First-principles data

When MoLa2SbSe2 in P-4m2 (at 2 GPa) is calculated with DFT-PBE, the length of lattice vector a is 4.035 Å, the cell length c is 9.533 Å, the crystallographic density D_x is 6.992 g/cm^3, the average nearest-neighbor distance is 2.934 Å, the minimum first-shell distance around Sb is 2.853 Å and the longest center-to-vertex distance in the Sb coordination polyhedron is 2.853 Å.
We ran DFT (r2SCAN) on Sr2ZrPbO6 in Fm-3m and found that its average volume per atom is 14.6 Å^3/atom.
We ran DFT-PBEsol on ZrPbO2Se in P4/mmm (at 2.5 GPa) (remark: without LO-TO splitting) and found that its maximum zone-center phonon frequency (no LO-TO splitting) is 431 cm^-1.
We ran PET-OMat-S (machine-learned potential) on Hf2Ta3C5 in R-3m (+0.5% uniaxial strain along [1-100]) and found that its average volume per atom is 11.7 Å^3/atom.
When Ag3BiSe3 in R3c is calculated with PET-OMat-S+D3(BJ) (machine-learned potential), the c44 is 17.09 GPa.
When zincblende gallium bismide in F-43m (-3% biaxial strain in the (110) plane) is calculated with RPBE, the DOS near E_F (about ±0.2 eV) is 0.110 states/eV per atom, the E(ε) − E(0) is 12.54 meV/atom and the average in-plane stress (tensile positive) is -2.052 GPa.
We ran DFT-PBEsol on RuTiO4 in P2_1/c (at 2.5 GPa) and found that its average volume per atom is 9.4 Å^3/atom.
We ran DFT (LDA) on AlInB2Sb4 in P222 and found that its calculated VBM–CBM gap is 0.00 eV.
When ordered Cd0.5Zn0.5Te in I-42d is calculated with DFT (LDA), the average volume per atom is 29.9 Å^3/atom.
We ran DFT-PBE on W4Pt3 in I4mm and found that its formation energy per atom is -0.09 eV/atom.
When ordered W0.5Mo0.5S2 in P-6m2 is calculated with DFT (LDA), the directionally averaged hole effective mass (harmonic mean) is 0.707 m_e.
We ran DFT-PBEsol on ordered In0.75Al0.25P0.5As0.5 in Cm and found that its directionally averaged hole effective mass (harmonic mean) is 0.108 m_e.
When Heusler SnMnNi2 (-2.25% biaxial strain in the (111) plane) is calculated with DFT-PBE, the DOS near E_F (about ±0.2 eV) is 0.619 states/eV per atom, the average v_F is 4.609 10⁵ m/s, the spin polarization ratio near the Fermi energy is -28.69 % and the maximum spin magnetic moment on a single atom is 3.786 μ_B.
When ordered In0.4Al0.6As0.2Sb0.8 in Imm2 is calculated with MACE-MPA-0 (machine-learned potential), the G_VRH is 22.30 GPa, the E_VRH is 58.09 GPa, the Poisson's ratio (Hill) is 0.303, the Vickers hardness predicted by an empirical model is 3.367 GPa, the longitudinal sound velocity v_l (polycrystalline) is 4.095 km/s and the v_t (polycrystal) is 2.179 km/s.
In experiments on V3Ag2S6Te (P-62m), the volume is 17.74 Å³/atom (293 K, diffraction). When V3Ag2S6Te in P-62m is calculated with PET-OMat-S (machine-learned potential), the average volume per atom is 18.0 Å^3/atom.
We ran DFT-PBEsol on cadmium germanium diarsenide in Aem2 (+0.8% biaxial strain in the (100) plane) and found that its E(ε) − E(0) is 1.036 meV/atom and its average in-plane stress (tensile positive) is 0.875 GPa.
We ran DFT-PBEsol on CaY2FeO6 in R-3 and found that its formation energy per atom is -2.78 eV/atom.
Experiment gives LaSi2 (I41/amd) a = 4.31 Å and a density of 5 g/cm³ (tetragonal, ThSi2 type). We ran DFT-PBEsol on α-ThSi2-type LaSi2 in I41/amd and found that its length of lattice vector a is 4.278 Å, its cell length c is 13.79 Å, its crystallographic density D_x is 5.135 g/cm^3 and its average nearest-neighbor distance is 2.604 Å.
When ordered HgS0.25Se0.75 in P3m1 (-2.4% biaxial strain in the (0001) plane) is calculated with revTPSS, the calculated VBM–CBM gap is 0.00 eV.
When Ga5N4Sb in I-4m2 is calculated with DFT-PBEsol, the DOS near E_F (about ±0.2 eV) is 0.248 states/eV per atom.
We ran optB88-vdW on HgPbSe2 in P-6m2 (at 2 GPa) and found that its average volume per atom is 32.8 Å^3/atom.
When Na2H8AsPO10 in Pm is calculated with HSE06@PBE, the calculated VBM–CBM gap is 6.38 eV.
In experiments on Pb3Sr (P4/mmm), the volume is 30.84 Å³/atom (diffraction). We ran DFT-PBEsol on Pb3Sr in Pm-3m and found that its average volume per atom is 30.1 Å^3/atom.
In experiments on PtCo (P4/mmm), the ordered moment is 1.7 μB (for Co, on a powder). We ran vdW-DF-C09 on L11 PtCo and found that its DOS near E_F (about ±0.2 eV) is 1.084 states/eV per atom, its average v_F is 3.849 10⁵ m/s, its spin polarization ratio near the Fermi energy is -65.04 % and its maximum spin magnetic moment on a single atom is 1.821 μ_B.
Measurements on Ru (A3, P63/mmc) find a Debye temperature of 580 K. Measurements on Ru (P63/mmc) find a transverse speed of sound of 3668 m/s (polycrystal, 293 K). Measurements on Ru (hcp, P63/mmc) find a Poisson's ratio of 0.25 (298 K, annealed) and a longitudinal speed of sound of 6534 m/s. When fcc ruthenium metal is calculated with DFT (r2SCAN), the c44 is 259.0 GPa, the Poisson's ratio (Hill) is 0.255, the longitudinal sound velocity v_l (polycrystalline) is 6.920 km/s, the v_t (polycrystal) is 3.969 km/s and the elastic Debye temperature θ_D is 550.5 K.
We ran rVV10 on ordered W0.75Mo0.25Te2 in P-6m2 and found that its crystallographic density D_x is 8.672 g/cm^3, its average nearest-neighbor distance is 2.768 Å, its length of lattice vector a is 3.597 Å, its cell length c is 28.50 Å and its average nearest-neighbor distance at the 3-coordinate Te site is 2.768 Å.
When zincblende lead(II) selenide is calculated with LAK (remark: doubtful: the cell is unstable against strain in DFT), the c11 is 33.40 GPa, the c12 is 30.54 GPa and the c44 is -5.31 GPa.
When TaRuBa2O6 in Fm-3m is calculated with DFT-PBE, the magnetic moment is 0.10 μB/atom.
When Au4C3 in R-3m (at 2.5 GPa) is calculated with DFT-PBE, the DOS near E_F (about ±0.2 eV) is 0.424 states/eV per atom.
When RuB4 in Pnnm (+2.4% uniaxial strain along [100]) is calculated with DFT-PBE, the DOS near E_F (about ±0.2 eV) is 0.280 states/eV per atom, the E(ε) − E(0) is 3.702 meV/atom and the stress along the uniaxial loading direction (positive for tension) is 5.662 GPa.
When ordered Ge0.25Si0.75 in P3m1 (at 1.5 GPa) is calculated with DFT (LDA), the average volume per atom is 19.7 Å^3/atom.
We ran Stillinger-Weber (force field) on zinc-blende ZnS in F-43m (+1% biaxial strain in the (111) plane) and found that its min. optical phonon freq. at Γ (imag. as negative) is 467.4 cm^-1.